WCo₆Al₅ (Cmmm) (spin polarisation off) was studied in v2-sregTM, where its average DOS within approximately ±0.4 eV of the Fermi level equals 0.804 states/eV per atom.
Within DFT-HSE06, La₂Cu₂O₅ (Pbam) (under biaxial strain of +0.8% in the (100) plane) is found to have an average DOS within approximately ±0.4 eV of the Fermi level of 0.173 states/eV per atom, a strain energy Es of 0.748 meV/atom and an average of the two in-plane principal stresses (tension taken as positive) of 1.269 GPa.
AlMo₅ (Cmmm) (under biaxial strain of -1.5% in the (010) plane) was studied in PET-OMat-S (machine-learned potential), where its strain energy Es equals 7.147 meV/atom and its average of the two in-plane principal stresses (tension taken as positive) equals -4.884 GPa.
In2HgTe2 (P21/m) was studied in DFT-PBEsol, where its formation energy per atom equals -0.18 eV per atom.
TlAsP2S6 (P21) was studied in DFT-HSE06, where its calculated min. direct gap equals 2.592 eV.
GaBi₄Se₇ (P-3m1) was studied in vdW-DF3-opt1 (remark: doubtful: it includes the strain energy of another functional's geometry), where its formation energy per atom equals -0.36 eV per atom.
Within optB88-vdW, half-Heusler YNiBi (F-43m) (under biaxial strain of +1% in the (001) plane) is found to have a strain energy Es of 2.710 meV/atom and an average of the two in-plane principal stresses (tension taken as positive) of 1.865 GPa.
Within r²SCAN+rVV10, Sn5Ge3O8 (P4mm) (P4mm order with 33% unlike pairs) is found to have an energy measured from that of the P4mm ordering with an unlike-pair fraction of 50% of 4.533 meV/atom.
Within DFT-PBEsol, ZrGeO₄ (Cmmm) is found to have a reciprocal of the direction-averaged inverse hole effective mass of 1.691 mₑ.
Within DFT-PBEsol, MgAl₂O₄ spinel (Fd-3m) (under biaxial strain of -1% in the (110) plane) is found to have a reciprocal of the direction-averaged inverse hole effective mass of 2.053 mₑ, a strain energy Es of 2.551 meV/atom and an average of the two in-plane principal stresses (tension taken as positive) of -4.001 GPa.
Within DFT-r2SCAN, AgPAsN (I2₁2₁2₁) is found to have a volume per atom of 16.7 A^3/atom.
AgCu2Al4 (R-3m) (at 2 GPa) was studied in DFT-PBEsol, where its average DOS within approximately ±0.2 eV of the Fermi level equals 0.285 states/eV per atom.
Within DFT-PBEsol, tetragonal CsO₂ (I4/mmm) (under biaxial strain of -1.2% in the (001) plane) is found to have an average electron speed at the Fermi level of 1.033 10⁵ m/s, a strain energy Es of 1.719 meV/atom and an average of the two in-plane principal stresses (tension taken as positive) of -0.750 GPa.
Within LDA+U, Gd2O3 (P63/mmc) is found to have a volume per atom of 15.4 A^3/atom. Measurements on Gd2O3 (Ia-3) find a volume of 15.80 Å³/atom (293 K, diffraction).
Within rVV10, C₁₂H₁₆Cl₂AgN₄O₈ (P-1) is found to have a B0 of 19 GPa.
Mg₂SnZnO₄ (P2/m) was studied in M06-SX, where its conduction-band effective mass equals 0.42 mₑ.
Within SOGGA, Pd₂InBi₃ (Amm2) (remark: doubtful: it includes the strain energy of another functional's geometry) is found to have a formation energy per atom of -0.18 eV per atom.
Within DFT-HSE06, Pb₂HgSe₂Cl₂ (C2/m) (constrained to the Pb₂HgS₂Cl₂ lattice) is found to have a calculated band-gap energy of 2.57 eV.
Within DFT-r2SCAN, tetragonal Cu₃AsS₄ (under biaxial strain of +2.4% in the (100) plane) is found to have a c of 10.72 Å, a theoretical density of 4.433 g cm⁻³, a mean nearest-neighbor separation of 2.279 Å, a shortest S nearest-neighbour distance of 2.270 Å, a distance from S to its farthest first-shell neighbor of 2.311 Å and an out-of-plane strain normal to (100) of -2.844 %. When unstrained Cu3AsS4 (I-42m) is measured, c = 10.44 Å. When unstrained Cu3AsS4 (luzonite, I-42m) is measured, the density is 4.4 g/cm³.
WFe₅ (P-62m) was studied in DFT-r2SCAN (remark: doubtful), where its average DOS within approximately ±0.2 eV of the Fermi level equals 1.124 states/eV per atom.
chalcopyrite MgSiP₂ (I-42d) was studied in DFT-PBEsol, where its reciprocal of the direction-averaged inverse hole effective mass equals 0.340 mₑ and its 50th-percentile optical transition energy equals 4.383 eV.
Within SOGGA, Ta₄VPd (Amm2) is found to have an average DOS within approximately ±0.2 eV of the Fermi level of 0.890 states/eV per atom.
Within DFT-PBEsol, VCrO₂ (R-3m) (magnetic configuration: parallel) is found to have a net magnetic moment μ of 0.74 μ_B/atom.
LiNi₅ (P-62m) was studied in DFT-r2SCAN, where its average DOS within approximately ±0.2 eV of the Fermi level equals 1.255 states/eV per atom, its spin polarization near EF equals -76.66 % and its maximum atom-resolved spin moment equals 0.696 μB.
TiAgNiGa (F-43m) was studied in DFT-r2SCAN, where its theoretical density equals 8.187 g cm⁻³, its mean nearest-neighbor separation equals 2.655 Å, its lattice constant a equals 6.132 Å and its average Ag-site bond length (8 nearest neighbors) equals 2.655 Å.
Within DFT-r2SCAN, Cd₂GeSe₄ (I-42m) is found to have a calculated min. direct gap of 1.874 eV.
Within optPBE-vdW, 3R-NbS₂ is found to have a volume per atom of 20.3 A^3/atom.
double perovskite Sr₂CoNbO₆ (Fm-3m) was studied in DFT-PBEsol (remark: doubtful), where its conduction-band effective mass equals 0.46 mₑ.
Within MACE-MPA-0 (machine-learned potential), LaTlS₂ (R-3m) is found to have a volume per atom of 29.9 A^3/atom.
Within DFT-r2SCAN, Ba₂CaSe₃ (P-3m1) is found to have a conduction-band effective mass of 0.42 mₑ.
Within N12, CaTiIrAl (F-43m) is found to have a modulus of rigidity (Hill average) of 51.79 GPa, an E_Hill of 136.6 GPa, an elastic stiffness coefficient c11 of 192.3 GPa, an elastic stiffness coefficient c12 of 92.18 GPa and an elastic stiffness coefficient c44 of 53.00 GPa.
Within OFR2, C₁₈H₁₀Te₄ (P-1) (remark: doubtful: it includes the strain energy of another functional's geometry) is found to have a formation energy per atom of 0.19 eV per atom.